{"formula": "trigonal MoSSe", "sg": "No. 164", "case": "+3% uniaxial strain along [0001]", "xc": "PBE+D3(BJ)", "computed minimum direct band gap [eV]": 1.625}
{"formula": "monoclinic Ti3ZrO8", "sg": "No. 8", "case": "-1.5% biaxial strain in the (010) plane", "xc": "vdW-DF-C09", "computed minimum direct band gap [eV]": 2.614}
{"formula": "orthorhombic NbTaO5", "sg": "No. 71", "xc": "GLLB-SC", "computed minimum direct band gap [eV]": 4.160}
{"formula": "trigonal In4TeSe2S", "sg": "No. 156", "xc": "PBEsol0", "computed minimum direct band gap [eV]": 1.534}
{"formula": "tetragonal ZnMgO2", "sg": "No. 115", "case": "+1% biaxial strain in the (001) plane", "experiment": "ZnMgO2 (alloy, P63mc): band gap 4.5 eV (film)", "xc": "HSE06", "computed minimum direct band gap [eV]": 3.409}
{"formula": "Ba2YNbO6", "sg": "Fm-3m", "case": "-4.5% uniaxial strain along [111], other dimensions held", "experiment": "unstrained Ba2YNbO6 (Fm-3m): band gap 3.8 eV (powder, diffuse reflectance)", "xc": "PBEsol", "computed minimum direct band gap [eV]": 2.924}
{"formula": "rhombohedral Ta2LiNaO6", "sg": "No. 146", "xc": "PBE0@PBE", "computed minimum direct band gap [eV]": 5.912}
{"formula": "PbZnI4", "sg": "P3m1", "xc": "PBE0@PBE", "computed minimum direct band gap [eV]": 3.392}
{"formula": "tetragonal TiZrSr2O6", "sg": "No. 99", "xc": "HSE06", "computed minimum direct band gap [eV]": 4.226}
{"formula": "TiMoN2O2", "sg": "C2/m", "case": "-1% biaxial strain in the (010) plane", "xc": "PBE", "computed minimum direct band gap [eV]": 1.503}
{"formula": "trigonal Sc2Ge2Te5", "sg": "No. 164", "case": "+3% uniaxial strain along [1-100]", "xc": "GLLB-SC", "computed minimum direct band gap [eV]": 1.005}
{"formula": "MgZnBr4", "sg": "Cmmm", "xc": "GW (G0W0@PBE)", "computed minimum direct band gap [eV]": 4.080}
{"formula": "SnSiGe2", "sg": "P-4m2", "case": "-1% biaxial strain in the (001) plane", "xc": "PBE0", "computed minimum direct band gap [eV]": 1.166}
{"formula": "orthorhombic WTiO5", "sg": "No. 31", "case": "-1.2% biaxial strain in the (001) plane", "xc": "PBE", "computed minimum direct band gap [eV]": 1.374}
{"formula": "tetragonal CuBaSF", "sg": "No. 129", "case": "on the lattice of BaCuSeF", "experiment": "CuBaSF (P4/nmm): band gap 3.2 eV (298 K, bulk sample, undoped)", "xc": "LDA", "computed minimum direct band gap [eV]": 1.410}
{"formula": "cubic AlSb", "case": "+3% biaxial strain in the (001) plane, other dimensions held", "experiment": "unstrained AlSb (zincblende, F-43m): smallest direct gap 2.3 eV (295 K, critical point E0, electroreflectance)", "xc": "SCAN", "computed minimum direct band gap [eV]": 1.257}
{"formula": "trigonal ScLaO3", "sg": "No. 156", "experiment": "ScLaO3 (Pnma): band gap 6.0 eV (onset of optical conductivity)", "xc": "HSE03", "computed minimum direct band gap [eV]": 5.172}
{"formula": "HfZrSi2O8", "sg": "I-4m2", "case": "+3% biaxial strain in the (001) plane", "xc": "PBE0@PBE", "computed minimum direct band gap [eV]": 7.918}
{"formula": "BiSbSeTe2", "sg": "R3m", "xc": "PBE+D3(BJ)", "remark": "doubtful: the gap is so narrow that the bands may be crossed or inverted", "computed minimum direct band gap [eV]": 0.132}
{"formula": "natrite (Na2CO3)", "case": "-1.5% biaxial strain in the (001) plane", "xc": "PBE0@PBE", "computed minimum direct band gap [eV]": 6.525}
{"formula": "rock-salt LiCl", "case": "+2.4% biaxial strain in the (110) plane", "experiment": "unstrained LiCl (rock salt, Fm-3m): band gap 9.4 eV (mostly low-temperature values)", "xc": "HSE06@PBE", "computed minimum direct band gap [eV]": 7.543}
{"formula": "tetragonal ZrHfO4", "sg": "No. 115", "xc": "HSE06@PBE", "computed minimum direct band gap [eV]": 6.405}
{"formula": "orthorhombic FeB2", "sg": "No. 62", "case": "-2% biaxial strain in the (010) plane", "xc": "HSE06", "computed minimum direct band gap [eV]": 1.336}
{"formula": "monoclinic Ti2SrBaO6", "sg": "No. 8", "experiment": "Ti2SrBaO6 (alloy, Pm-3m): smallest direct gap 3.96 eV (film, optical transmittance)", "xc": "HSE06", "computed minimum direct band gap [eV]": 3.877}
{"formula": "monoclinic WHfLi2O6", "sg": "No. 5", "case": "-0.8% uniaxial strain along [001]", "xc": "HSE06@PBE", "computed minimum direct band gap [eV]": 5.292}
{"formula": "cubic ZnMg3S4", "sg": "No. 221", "xc": "PBE", "computed minimum direct band gap [eV]": 0.408}
{"formula": "tetragonal HfGeO4", "sg": "No. 119", "xc": "HSE06@PBE", "computed minimum direct band gap [eV]": 5.381}
{"formula": "stishovite (SiO2)", "experiment": "optical gap 8.75 eV (single crystal, 290 K, optical absorption threshold)", "xc": "HSE06", "computed minimum direct band gap [eV]": 7.191}
{"formula": "trigonal Zn3CdO4", "sg": "No. 156", "experiment": "Zn3CdO4 (alloy, P63mc): band gap 2.46 eV (film, near-band-edge luminescence)", "xc": "HSE06@PBE", "computed minimum direct band gap [eV]": 1.722}
{"formula": "monoclinic Zn2MgO3", "sg": "No. 8", "case": "+1% uniaxial strain along [010]", "experiment": "Zn2MgO3 (alloy, P63mc): band gap 3.99 eV (film, optical transmission)", "xc": "PBE", "computed minimum direct band gap [eV]": 1.404}
{"formula": "cubic ZrSrO3", "sg": "No. 221", "case": "at 3 GPa", "xc": "GW (G0W0@PBE)", "computed minimum direct band gap [eV]": 5.288}
{"formula": "w-BN", "sg": "No. 186", "experiment": "BN (hexagonal (h-BN), P63/mmc): smallest direct gap 6.45 eV (film, doped, 300 K, photocurrent excitation spectroscopy)", "xc": "non-SCC DFTB (tight binding)", "computed minimum direct band gap [eV]": 8.845}